First-principles data

CaPb31Se32 [Pm-3m] / r2SCAN+rVV10 / volume: 28.9 Å³ per atom
NbV3Sb4O20 [P2] / r2SCAN+rVV10 / volume: 12.3 Å³ per atom
Pr3Re2O9 [P-1] / HSE / volume: 13.6 Å³ per atom
HfGeO4 [I41/a] / HSE / volume: 10.3 Å³ per atom; vs experiment: volume 10.34 Å³/atom (diffraction)